{"compound": "HfNbCN", "space_group": "P4/mmm", "method": "DFT (PBEsol)", "average volume per atom [Å^3/atom]": 11.2}
{"compound": "C2SnZr", "space_group": "P-4m2", "method": "DFT (PBEsol)", "remark": "without LO-TO splitting", "ω_max(Γ) [cm^-1]": 651}
{"compound": "spinel Ga2MnO4", "method": "DFT (PBEsol)", "transverse wave speed cT in a polycrystalline solid [km/s]": 3.319, "Debye temperature ΘD from the average sound velocity [K]": 504.1}
{"compound": "As2B3InN2", "space_group": "P3m1", "method": "PET-OMAD-S (machine-learned potential)", "E_form [eV/atom]": 0.11}
{"compound": "L12 Pt3Sc", "space_group": "Pm-3m", "method": "DFT (r2SCAN)", "N(E) within ~0.2 eV of EF [states/eV per atom]": 0.679, "average electron speed at the Fermi level [10⁵ m/s]": 4.036, "shear modulus (VRH average) [GPa]": 100.9, "polycrystalline Young's modulus (Hill) [GPa]": 262.5, "C11 [GPa]": 319.5, "C12 [GPa]": 169.9}
{"compound": "FeNi", "space_group": "Pm-3m", "method": "LAK", "magnetic moment [μB per atom]": 1.93, "expt.": "Fe0.5Ni0.5 (alloy, Fm-3m): saturation moment per atom = 1.69 μB (experimental value quoted from Swartzendruber et al.)"}
{"compound": "Ge5Ni8Si3", "space_group": "Pm", "system": "+1.5% shear strain between [100] and [010]", "method": "DFT (LDA)", "N(E) within ~0.4 eV of EF [states/eV per atom]": 0.317}
{"compound": "Pb2SeTe", "space_group": "P4/mmm", "system": "+1.5% uniaxial strain along [110]", "method": "GFN1-xTB (tight binding)", "remark": "without LO-TO splitting", "ω_max(Γ) [cm^-1]": 92}
{"compound": "SnTe", "system": "sheet, -1.5% uniaxial strain in its plane, at right angles to a shortest lattice vector", "method": "HSE06@PBE", "remark": "doubtful: the k-points may have missed a band edge, or a crossing of bands", "calculated direct gap Eg,dir [eV]": 0.873}
{"compound": "GeN4SiZr", "space_group": "Cm", "method": "mBJ", "calculated direct gap Eg,dir [eV]": 1.214}
{"compound": "α-N4Si3", "system": "+1.6% uniaxial strain along [0001], other dimensions held", "method": "GFN1-xTB (tight binding)", "CBM effective mass [m0]": 0.94, "expt.": "N4Si3 (amorphous): electron mass = 0.5 m_e (film, approximate value)"}
{"compound": "BiS6Sb2Sc", "system": "sheet", "method": "hybrid DFT (HSE06)", "remark": "doubtful", "electron affinity χ [eV]": 4.88}
{"compound": "InO3Sc", "space_group": "P63/mmc", "system": "at 4.5 GPa", "method": "DFT (PBEsol)", "average volume per atom [Å^3/atom]": 12.5}
{"compound": "Ge3SnO8", "space_group": "C2/m", "method": "DFT (PBEsol)", "average volume per atom [Å^3/atom]": 10.1}
{"compound": "As3B2In5P4", "space_group": "R3m", "method": "PET-OMat-S (machine-learned potential)", "bulk modulus K [GPa]": 60}
{"compound": "vacancy-ordered double perovskite Cl6Cs2Pt", "system": "-0.75% biaxial strain in the (001) plane", "method": "WC", "CBM effective mass [m0]": 0.84}